First-principles data

BaMg2CuIn [Fmm2]
functional: DFT-PBEsol
atomic volume: 26.0 Å^3/atom

Hf2Ni3 [Cmce]
functional: N12
atomic volume: 14.5 Å^3/atom

Al$_5$GaSi$_6$P$_6$ [No. 8]
functional: DFT-r2SCAN
atomic volume: 20.5 Å^3/atom

ZrAg$_2$In [No. 225]
functional: r²SCAN+SOC
atomic volume: 19.3 Å^3/atom

ordered Cd$_{0.2}$Hg$_{0.8}$Se [No. 82]
functional: PET-OMAD-S (machine-learned potential)
atomic volume: 28.7 Å^3/atom

ordered YP$_{0.8}$Sb$_{0.2}$ [No. 166]
functional: PET-OMat-S (machine-learned potential)
atomic volume: 24.0 Å^3/atom

Ba$_2$AuS$_2$Br [No. 166]
functional: DFT-PBEsol
atomic volume: 36.7 Å^3/atom

PtB [No. 139]
functional: DFT-r2SCAN
atomic volume: 13.7 Å^3/atom
expt.: PtB (P63/mmc): volume = 9.91 Å³/atom (diffraction)

Hf$_2$NbGa [No. 123]
functional: DFT-r2SCAN
atomic volume: 19.1 Å^3/atom

Na$_2$AgAuPb$_2$Se$_4$ [No. 2]
functional: DFT-r2SCAN
atomic volume: 27.5 Å^3/atom

Li$_3$AlGa$_2$S$_6$ [No. 8]
functional: SevenNet-l3i5 (machine-learned potential)
atomic volume: 18.1 Å^3/atom

MnB [No. 141]
functional: MACE-MPA-0 (machine-learned potential)
atomic volume: 7.8 Å^3/atom
expt.: MnB (Pnma): volume = 8.58 Å³/atom (diffraction)

Sc$_5$SiSe$_4$S [No. 12]
functional: MACE-MPA-0 (machine-learned potential)
atomic volume: 21.6 Å^3/atom

PrIr2Ge2 [P4/nmm]
functional: DFT-PBEsol
atomic volume: 17.9 Å^3/atom

La$_2$SnI$_2$ [No. 164]
functional: rVV10
atomic volume: 40.7 Å^3/atom

Pd$_9$Sn$_2$Pb [No. 164]
functional: DFT (LDA)
atomic volume: 15.6 Å^3/atom

V$_2$RhC [No. 160]
functional: DFT-r2SCAN
atomic volume: 11.4 Å^3/atom

GaAl2B2As5 [R3m]
functional: DFT-PBEsol
atomic volume: 19.0 Å^3/atom

NiTl$_6$ [No. 123]
functional: DFT-r2SCAN
atomic volume: 26.8 Å^3/atom

CuAgAu2In2Al2Te8 [C2]
functional: DFT-HSE06
atomic volume: 31.1 Å^3/atom

Mg$_2$Pd$_2$Ga$_3$ [No. 12]
functional: DFT-PBEsol
atomic volume: 16.8 Å^3/atom

pyrite-type PbO2 [Pa-3]
functional: SevenNet-0 (machine-learned potential)
atomic volume: 13.6 Å^3/atom
expt.: PbO2 (P42/mnm): volume = 13.88 Å³/atom (diffraction)

HfFeGe [No. 129]
functional: DFT-r2SCAN
atomic volume: 15.6 Å^3/atom

Sc$_2$PS [No. 59]
functional: DFT-r2SCAN
atomic volume: 18.3 Å^3/atom

ScRu$_2$Ga$_2$ [No. 127]
functional: MACE-MPA-0 (machine-learned potential)
atomic volume: 15.5 Å^3/atom

Cs$_2$PbCl$_2$At$_2$ [No. 139]
functional: PET-MAD-S 1.6 (machine-learned potential)
atomic volume: 45.7 Å^3/atom

LaY5C3Se3 [Cm]
functional: DFT-r2SCAN
atomic volume: 21.0 Å^3/atom

AsP [No. 12]
functional: r²SCAN+D3(BJ)
atomic volume: 21.0 Å^3/atom

Sn$_3$Si$_2$C [No. 8]
functional: DFT-r2SCAN
atomic volume: 21.5 Å^3/atom

CsRbAg$_6$Te$_4$ [No. 12]
functional: MACE-MPA-0 (machine-learned potential)
atomic volume: 39.3 Å^3/atom

Nb7Fe6 [R-3m]
functional: DFT-PBEsol
atomic volume: 14.1 Å^3/atom

V$_2$Mo$_3$ [No. 166]
functional: DFT-r2SCAN
atomic volume: 14.7 Å^3/atom